First-principles data

1. RuC3O3Br2 (space group C2/m): r2SCAN+rVV10 band gap pressure coefficient -34.6 meV/GPa, calculated dE_g/d ln V 0.45 eV, calculated hydrostatic deformation potential of the lowest direct gap (dE/d ln V) 0.53 eV, bulk modulus (K) 13.0 GPa
2. Ta3Se2 (space group Aem2, #39): r2SCAN+rVV10 band gap pressure coefficient -2.7 meV/GPa, calculated dE_g/d ln V 0.25 eV, calculated hydrostatic deformation potential of the lowest direct gap (dE/d ln V) 0.25 eV, bulk modulus (K) 92.5 GPa
3. RuSbTe (space group P21, #4): r2SCAN band gap pressure coefficient 11.9 meV/GPa, calculated dE_g/d ln V -1.38 eV, calculated hydrostatic deformation potential of the lowest direct gap (dE/d ln V) -0.84 eV, bulk modulus (K) 116 GPa
4. Rb4PdAs2S8 (space group P-1, #2): r2SCAN+rVV10 band gap pressure coefficient -14.2 meV/GPa, calculated dE_g/d ln V 0.21 eV, calculated hydrostatic deformation potential of the lowest direct gap (dE/d ln V) -0.58 eV, bulk modulus (K) 14.7 GPa
5. Ga2SbS4 (space group P4/nnc): r2SCAN band gap pressure coefficient -15.3 meV/GPa, calculated dE_g/d ln V 0.37 eV, calculated hydrostatic deformation potential of the lowest direct gap (dE/d ln V) -0.96 eV, bulk modulus (K) 24.4 GPa
6. In7Br9 (space group Pa-3, #205): r2SCAN+rVV10 band gap pressure coefficient -230 meV/GPa, calculated dE_g/d ln V 4.15 eV, calculated hydrostatic deformation potential of the lowest direct gap (dE/d ln V) 4.15 eV, bulk modulus (K) 18.1 GPa
7. ordered In0.5Al0.5Se (space group C2/c, #15): r2SCAN+rVV10 band gap pressure coefficient -226 meV/GPa, calculated dE_g/d ln V 4.97 eV, calculated hydrostatic deformation potential of the lowest direct gap (dE/d ln V) 7.05 eV, bulk modulus (K) 22.0 GPa
8. MgNi3(P2O7)2 (space group P21/c): r2SCAN+U band gap pressure coefficient 13.3 meV/GPa, calculated dE_g/d ln V -1.53 eV, calculated hydrostatic deformation potential of the lowest direct gap (dE/d ln V) -1.58 eV, d(log moment)/d(log volume) -0.01, bulk modulus (K) 115 GPa
9. LaY2ScSe6 (space group R3, #146): r2SCAN+rVV10 band gap pressure coefficient -9.1 meV/GPa, calculated dE_g/d ln V 0.56 eV, calculated hydrostatic deformation potential of the lowest direct gap (dE/d ln V) 0.53 eV, bulk modulus (K) 61.8 GPa
10. La3NSe3 (space group Pnma, #62): r2SCAN+rVV10 band gap pressure coefficient -82.3 meV/GPa, calculated dE_g/d ln V 3.88 eV, calculated hydrostatic deformation potential of the lowest direct gap (dE/d ln V) 3.88 eV, bulk modulus (K) 47.1 GPa
11. cesium tetraiodozincate (Cs2ZnI4) (space group Pnma, #62): r2SCAN+rVV10 band gap pressure coefficient 26.9 meV/GPa, calculated dE_g/d ln V -0.32 eV, calculated hydrostatic deformation potential of the lowest direct gap (dE/d ln V) -0.32 eV, bulk modulus (K) 12.0 GPa
12. Ba2PN3 (space group P-1, #2): r2SCAN band gap pressure coefficient 7.3 meV/GPa, calculated dE_g/d ln V -0.58 eV, calculated hydrostatic deformation potential of the lowest direct gap (dE/d ln V) -0.24 eV, bulk modulus (K) 79.4 GPa
13. BiMg2ScO6 (space group R3, #146): r2SCAN band gap pressure coefficient 28.6 meV/GPa, calculated dE_g/d ln V -4.36 eV, calculated hydrostatic deformation potential of the lowest direct gap (dE/d ln V) -4.49 eV, bulk modulus (K) 152 GPa
14. Ca2LaRuO6 (space group Pc): r2SCAN band gap pressure coefficient -5.8 meV/GPa, calculated dE_g/d ln V 0.82 eV, calculated hydrostatic deformation potential of the lowest direct gap (dE/d ln V) 0.87 eV, d(log moment)/d(log volume) 0.10, bulk modulus (K) 141 GPa
15. Zr2Ni2InBi (space group I-42d, #122): r2SCAN band gap pressure coefficient 4.9 meV/GPa, calculated dE_g/d ln V -0.59 eV, calculated hydrostatic deformation potential of the lowest direct gap (dE/d ln V) -0.59 eV, bulk modulus (K) 121 GPa
16. Sr2BiScO6 (space group R-3): r2SCAN band gap pressure coefficient 50.6 meV/GPa, calculated dE_g/d ln V -7.12 eV, calculated hydrostatic deformation potential of the lowest direct gap (dE/d ln V) -7.12 eV, bulk modulus (K) 141 GPa
17. C16H12N2O (space group P1): r2SCAN+rVV10 band gap pressure coefficient -59.8 meV/GPa, calculated dE_g/d ln V 0.61 eV, calculated hydrostatic deformation potential of the lowest direct gap (dE/d ln V) 0.58 eV, bulk modulus (K) 10.2 GPa
18. beta-aluminum fluoride: r2SCAN band gap pressure coefficient 125 meV/GPa, calculated dE_g/d ln V -6.02 eV, calculated hydrostatic deformation potential of the lowest direct gap (dE/d ln V) -6.02 eV, bulk modulus (K) 48.2 GPa [experiment: AlF3 (R-3c): bulk modulus = 53.06 GPa (powder, 295 K, diamond-anvil X-ray diffraction)]
19. NH4F·NH3 (space group Pca21, #29): r2SCAN+rVV10 band gap pressure coefficient 55.4 meV/GPa, calculated dE_g/d ln V -1.30 eV, calculated hydrostatic deformation potential of the lowest direct gap (dE/d ln V) -1.30 eV, bulk modulus (K) 23.4 GPa
20. C9H17NO6 (space group P21, #4): r2SCAN+rVV10 band gap pressure coefficient -56.1 meV/GPa, calculated dE_g/d ln V 1.12 eV, calculated hydrostatic deformation potential of the lowest direct gap (dE/d ln V) 1.14 eV, bulk modulus (K) 20.0 GPa
21. Ba5As4 (space group Cmce, #64): r2SCAN+rVV10 band gap pressure coefficient -37.9 meV/GPa, calculated dE_g/d ln V 1.38 eV, calculated hydrostatic deformation potential of the lowest direct gap (dE/d ln V) 1.08 eV, bulk modulus (K) 36.5 GPa
22. C10H12O14Y2 (space group P-1, #2): r2SCAN+rVV10 band gap pressure coefficient 21.0 meV/GPa, calculated dE_g/d ln V -0.44 eV, calculated hydrostatic deformation potential of the lowest direct gap (dE/d ln V) 0.04 eV, bulk modulus (K) 20.8 GPa
23. 2H-vanadium disulfide (space group P63/mmc, #194): r2SCAN+rVV10 band gap pressure coefficient -91.3 meV/GPa, calculated dE_g/d ln V 3.23 eV, calculated hydrostatic deformation potential of the lowest direct gap (dE/d ln V) -0.87 eV, d(log moment)/d(log volume) 0.37, bulk modulus (K) 35.3 GPa
24. lanthanum scandate (LaScO3) (space group P63/mmc, #194): r2SCAN band gap pressure coefficient 7.5 meV/GPa, calculated dE_g/d ln V -1.11 eV, calculated hydrostatic deformation potential of the lowest direct gap (dE/d ln V) -2.06 eV, bulk modulus (K) 148 GPa
25. MnInSn2S5 (space group P21, #4): r2SCAN+rVV10 band gap pressure coefficient -98.7 meV/GPa, calculated dE_g/d ln V 2.45 eV, calculated hydrostatic deformation potential of the lowest direct gap (dE/d ln V) 1.88 eV, d(log moment)/d(log volume) 0.01, bulk modulus (K) 24.8 GPa
26. thallium carbonate (Tl2CO3) (space group C2/m, #12): r2SCAN+rVV10 band gap pressure coefficient -112 meV/GPa, calculated dE_g/d ln V 2.78 eV, calculated hydrostatic deformation potential of the lowest direct gap (dE/d ln V) 2.07 eV, bulk modulus (K) 24.8 GPa
27. BaGdFe2O5 (space group Pmma, #51): r2SCAN+U band gap pressure coefficient -20.7 meV/GPa, calculated dE_g/d ln V 2.80 eV, calculated hydrostatic deformation potential of the lowest direct gap (dE/d ln V) 2.93 eV, d(log moment)/d(log volume) 0.10, bulk modulus (K) 135 GPa
28. HgInGaTe4 (space group I-4, #82): r2SCAN+rVV10 band gap pressure coefficient 43.8 meV/GPa, calculated dE_g/d ln V -1.40 eV, calculated hydrostatic deformation potential of the lowest direct gap (dE/d ln V) -1.40 eV, bulk modulus (K) 31.9 GPa
29. CuIn2PSe2 (space group I-4m2, #119): r2SCAN+rVV10 band gap pressure coefficient 55.9 meV/GPa, calculated dE_g/d ln V -3.71 eV, calculated hydrostatic deformation potential of the lowest direct gap (dE/d ln V) -3.71 eV, bulk modulus (K) 66.3 GPa
30. K2NaMoF6 (space group Fm-3m): r2SCAN+U band gap pressure coefficient 53.8 meV/GPa, calculated dE_g/d ln V -2.58 eV, calculated hydrostatic deformation potential of the lowest direct gap (dE/d ln V) -3.15 eV, d(log moment)/d(log volume) 0.02, bulk modulus (K) 48.1 GPa
31. Th2S3-type titanium(III) oxide: r2SCAN+U band gap pressure coefficient -19.1 meV/GPa, calculated dE_g/d ln V 3.97 eV, calculated hydrostatic deformation potential of the lowest direct gap (dE/d ln V) 4.07 eV, d(log moment)/d(log volume) 3.17, bulk modulus (K) 208 GPa [experiment: bulk modulus = 258.3 GPa (powder, synchrotron X-ray diffraction under pressure)]
32. NaCuZrTe3 (space group Pnma, #62): r2SCAN+rVV10 band gap pressure coefficient -29.1 meV/GPa, calculated dE_g/d ln V 0.87 eV, calculated hydrostatic deformation potential of the lowest direct gap (dE/d ln V) 0.87 eV, bulk modulus (K) 29.8 GPa